Calculated properties

Task: estimate the PET-OMat-S (machine-learned potential) result for Zr₃Ti₄N₇ (Immm).
Answer: VRH shear modulus G 135.1 GPa, E_Hill 343.2 GPa, Voigt-Reuss-Hill Poisson ratio ν_VRH 0.271, aggregate compressional wave velocity VP 8.325 km s⁻¹, polycrystalline transverse sound velocity 4.668 km s⁻¹ and Debye temperature from elastic constants 700.2 K

Task: estimate the PET-OMat-S (machine-learned potential) result for Mg5Zn3S7Se (P3m1).
Answer: VRH shear modulus G 21.76 GPa, E_Hill 57.98 GPa, elastic modulus C11 87.81 GPa, elastic modulus C12 44.88 GPa, elastic modulus C13 38.34 GPa and elastic modulus C33 99.80 GPa

Measurements on GaAs (F-43m) find a Young's modulus of 119 GPa (single crystal). Measurements on GaAs (zincblende, F-43m) find a shear modulus of 48.8 GPa (isotropic polycrystal average).
Task: estimate the DFT-PBE result for wurtzite GaAs (P6₃mc).
Answer: VRH shear modulus G 38.85 GPa, E_Hill 96.25 GPa, elastic modulus C11 118.8 GPa, elastic modulus C12 39.72 GPa, elastic modulus C13 24.84 GPa and elastic modulus C33 136.1 GPa

Q: What does MACE-MPA-0 (machine-learned potential) give for Ba₃Zr₂Te₇ (I4/mmm)?
A: The VRH shear modulus G is 15.97 GPa, the E_Hill is 42.43 GPa, the elastic modulus C11 is 74.85 GPa, the elastic modulus C12 is 23.04 GPa, the elastic modulus C13 is 27.93 GPa and the elastic modulus C33 is 64.13 GPa.

Task: estimate the SevenNet-0 (machine-learned potential) result for HfTiMo₂N₄ (Pmm2).
Answer: VRH shear modulus G 91.46 GPa, E_Hill 248.3 GPa, Voigt-Reuss-Hill Poisson ratio ν_VRH 0.357, aggregate compressional wave velocity VP 6.629 km s⁻¹, polycrystalline transverse sound velocity 3.123 km s⁻¹ and Debye temperature from elastic constants 477.9 K

Q: What does MACE-MPA-0 (machine-learned potential) give for La₂FeAlO₆ (P4/mmm)?
A: The VRH shear modulus G is 103.1 GPa, the E_Hill is 259.3 GPa, the elastic modulus C11 is 307.0 GPa, the elastic modulus C12 is 111.6 GPa, the elastic modulus C13 is 116.6 GPa and the elastic modulus C33 is 300.1 GPa.

Task: estimate the EAM (force field) result for Fe5Cu3 (I4/mmm).
Answer: VRH shear modulus G 32.45 GPa, E_Hill 89.28 GPa, elastic modulus C11 205.4 GPa, elastic modulus C12 40.87 GPa, elastic modulus C13 111.6 GPa and elastic modulus C33 140.0 GPa

Q: What does Stillinger-Weber (force field) give for Cd₆HgSeTe₆ (Cm)?
A: The VRH shear modulus G is 20.20 GPa, the E_Hill is 52.55 GPa, the Voigt-Reuss-Hill Poisson ratio ν_VRH is 0.301, the aggregate compressional wave velocity VP is 3.386 km s⁻¹, the polycrystalline transverse sound velocity is 1.807 km s⁻¹ and the Debye temperature from elastic constants is 187.4 K.

Task: estimate the PET-MAD-S 1.6 (machine-learned potential) result for TaNbAsP (Imm2).
Answer: VRH shear modulus G 97.21 GPa and E_Hill 243.3 GPa

Task: estimate the DFT-PBEsol result for AlIn₃AsSb₃ (R3m).
Answer: VRH shear modulus G 22.38 GPa, E_Hill 57.90 GPa, elastic modulus C11 81.30 GPa, elastic modulus C12 30.56 GPa, elastic modulus C13 27.07 GPa and elastic modulus C33 89.44 GPa

Q: What does EAM (force field) give for PtAu (Pm3̄m)?
A: The VRH shear modulus G is 32.57 GPa, the E_Hill is 93.22 GPa, the energy relative to the CuPt-type phase is -28.92 meV per atom and the Voigt-Reuss-Hill Poisson ratio ν_VRH is 0.431.

Task: estimate the Stillinger-Weber (force field) result for Zn₂SeTe (P3m1).
Answer: VRH shear modulus G 32.75 GPa, E_Hill 86.22 GPa, total-energy difference E − E_R3m 0.00 meV per atom, Voigt-Reuss-Hill Poisson ratio ν_VRH 0.316, aggregate compressional wave velocity VP 4.724 km s⁻¹ and polycrystalline transverse sound velocity 2.449 km s⁻¹

Task: estimate the PET-OMat-S (machine-learned potential) result for RhPt₂Pd₂Au₃ (P2/m).
Answer: VRH shear modulus G 44.55 GPa, E_Hill 123.2 GPa, Voigt-Reuss-Hill Poisson ratio ν_VRH 0.383, aggregate compressional wave velocity VP 3.754 km s⁻¹, polycrystalline transverse sound velocity 1.634 km s⁻¹ and Debye temperature from elastic constants 217.4 K

Q: What does DFT (LDA) give for CuPt-type InGaAs₂?
A: The VRH shear modulus G is 33.83 GPa, the E_Hill is 86.64 GPa, the elastic modulus C11 is 114.4 GPa, the elastic modulus C12 is 43.39 GPa, the elastic modulus C13 is 36.62 GPa and the elastic modulus C33 is 129.9 GPa.

Task: estimate the MACE-MPA-0 (machine-learned potential) result for WTa₅N₆ (C2/m).
Answer: VRH shear modulus G 158.0 GPa, E_Hill 418.9 GPa, Voigt-Reuss-Hill Poisson ratio ν_VRH 0.326, aggregate compressional wave velocity VP 6.353 km s⁻¹, polycrystalline transverse sound velocity 3.232 km s⁻¹ and Debye temperature from elastic constants 488.9 K

Task: estimate the PET-OMat-S (machine-learned potential) result for Mo₂F₅ (C2/c) (remark: not the ground state; doubtful: it relaxed to a cell whose proportions differ from the given one's by over 8%).
Answer: VRH shear modulus G 14.51 GPa, E_Hill 36.37 GPa, Voigt-Reuss-Hill Poisson ratio ν_VRH 0.254, aggregate compressional wave velocity VP 3.307 km s⁻¹, polycrystalline transverse sound velocity 1.900 km s⁻¹ and Debye temperature from elastic constants 244.7 K

As measured, BiFeO3 (R3c) at ambient pressure has an ordered moment of 3.8 μB (for Fe, approximate).
Task: estimate the r²SCAN+rVV10 result for BiFeO₃ (R3c) (at 5 GPa).
Answer: VRH shear modulus G 54.39 GPa, E_Hill 146.1 GPa, max. atomic spin moment ms 3.717 Bohr magnetons, Voigt-Reuss-Hill Poisson ratio ν_VRH 0.343 and aggregate compressional wave velocity VP 5.084 km s⁻¹

Task: estimate the PET-OMAD-S (machine-learned potential) result for Sn4C3Ge (P-4m2).
Answer: VRH shear modulus G 48.44 GPa, E_Hill 125.0 GPa, elastic modulus C11 161.5 GPa, elastic modulus C12 57.47 GPa, elastic modulus C13 77.78 GPa and elastic modulus C33 145.3 GPa

In experiments on GaN (P63mc), the shear modulus is 123 GPa (isotropic average of measured elastic constants), the Young's modulus is 295 GPa (nanoindentation), the C11 is 390 GPa (wurtzite), the C12 is 145 GPa (wurtzite), the C13 is 106 GPa (single crystal, 300 K) and the C33 is 390 GPa (wurtzite, 298 K).
Q: What does MACE-MPA-0 (machine-learned potential) give for wurtzite GaN (P63mc)?
A: The VRH shear modulus G is 102.0 GPa, the E_Hill is 251.1 GPa, the elastic modulus C11 is 309.8 GPa, the elastic modulus C12 is 103.0 GPa, the elastic modulus C13 is 56.23 GPa and the elastic modulus C33 is 346.5 GPa.

Task: estimate the PET-OMat-S (machine-learned potential) result for PtAg₂Au₃ (P4mm).
Answer: VRH shear modulus G 22.69 GPa, E_Hill 64.34 GPa, elastic modulus C11 171.0 GPa, elastic modulus C12 96.72 GPa, elastic modulus C13 121.4 GPa and elastic modulus C33 147.3 GPa

Q: What does SevenNet-l3i5 (machine-learned potential) give for TiNbMo₂ (P2/m)?
A: The VRH shear modulus G is 28.97 GPa, the E_Hill is 82.43 GPa, the Voigt-Reuss-Hill Poisson ratio ν_VRH is 0.423, the aggregate compressional wave velocity VP is 5.090 km s⁻¹, the polycrystalline transverse sound velocity is 1.862 km s⁻¹ and the Debye temperature from elastic constants is 247.1 K.

Q: What does PET-OMat-S (machine-learned potential) give for VRuSi (P6̄2m)?
A: The VRH shear modulus G is 81.41 GPa, the E_Hill is 215.7 GPa, the elastic modulus C11 is 334.8 GPa, the elastic modulus C12 is 149.1 GPa, the elastic modulus C13 is 163.6 GPa and the elastic modulus C33 is 244.7 GPa.

Q: What does DFT-PBEsol give for cubic perovskite ScLaO₃ (Pm3̄m) (on the lattice of ScInO3)?
A: The VRH shear modulus G is 99.72 GPa, the E_Hill is 252.9 GPa, the elastic modulus C11 is 375.9 GPa, the elastic modulus C12 is 84.38 GPa and the elastic modulus C44 is 77.02 GPa.

Q: What does PET-OMAD-S (machine-learned potential) give for TaNbC₂ (Pmm2)?
A: The VRH shear modulus G is 118.9 GPa, the E_Hill is 310.1 GPa, the Voigt-Reuss-Hill Poisson ratio ν_VRH is 0.304, the aggregate compressional wave velocity VP is 6.215 km s⁻¹, the polycrystalline transverse sound velocity is 3.300 km s⁻¹ and the Debye temperature from elastic constants is 488.9 K.

Task: estimate the PET-OMAD-S (machine-learned potential) result for Ga₂InP₂Sb (P3m1).
Answer: VRH shear modulus G 29.31 GPa, E_Hill 75.98 GPa, elastic modulus C11 105.3 GPa, elastic modulus C12 41.30 GPa, elastic modulus C13 35.86 GPa and elastic modulus C33 122.8 GPa

Q: What does MACE-MPA-0 (machine-learned potential) give for TiZrC₂ (P4/mmm)?
A: The VRH shear modulus G is 172.5 GPa, the E_Hill is 416.0 GPa, the elastic modulus C11 is 462.9 GPa, the elastic modulus C12 is 144.2 GPa, the elastic modulus C13 is 105.9 GPa and the elastic modulus C33 is 485.0 GPa.

Task: estimate the PET-OMat-S (machine-learned potential) result for ZrNb₃Mo₂C₃ (P3m1).
Answer: VRH shear modulus G 80.35 GPa, E_Hill 212.8 GPa, elastic modulus C11 364.1 GPa, elastic modulus C12 110.3 GPa, elastic modulus C13 128.7 GPa and elastic modulus C33 354.1 GPa

Task: estimate the MACE-MPA-0 (machine-learned potential) result for FePd (R3̄m).
Answer: VRH shear modulus G 64.11 GPa, E_Hill 170.1 GPa, elastic modulus C11 271.0 GPa, elastic modulus C12 120.7 GPa, elastic modulus C13 91.55 GPa and elastic modulus C33 323.3 GPa

Task: estimate the MACE-MPA-0 (machine-learned potential) result for MnFeCo₂Ni₄ (Pmm2).
Answer: VRH shear modulus G 93.59 GPa and E_Hill 239.7 GPa

Q: What does PET-OMat-S+D3(BJ) (machine-learned potential) give for BaCl2 (P-3m1)?
A: The VRH shear modulus G is 16.43 GPa, the E_Hill is 36.72 GPa, the total-energy difference E − E_P6̄2m is 136.7 meV per atom and the Voigt-Reuss-Hill Poisson ratio ν_VRH is 0.118.

Q: What does PET-OMAD-S (machine-learned potential) give for B4 MgS?
A: The VRH shear modulus G is 15.41 GPa, the E_Hill is 42.32 GPa, the elastic modulus C11 is 78.72 GPa, the elastic modulus C12 is 48.29 GPa, the elastic modulus C13 is 44.78 GPa and the elastic modulus C33 is 69.58 GPa.

When Au (Fm-3m) is measured, the shear modulus is 27.5 GPa. When Au (phase not stated) is measured, the Young's modulus is 79 GPa (polycrystal, bonding wire, >99.99% purity).
Q: What does PET-OMAD-S (machine-learned potential) give for hcp Au (P6₃/mmc)?
A: The VRH shear modulus G is 26.12 GPa, the E_Hill is 74.34 GPa and the energy relative to fcc is 5.08 meV per atom.